With GFN1-xTB (tight binding), we obtain for GaP (F-43m) (on the lattice of InP) (remark: without LO-TO splitting) a highest Γ-point phonon frequency of 224 1/cm. In experiments on unstrained GaP (zinc blende, F-43m), the highest zone-centre phonon is 367 cm⁻¹ (Raman spectroscopy).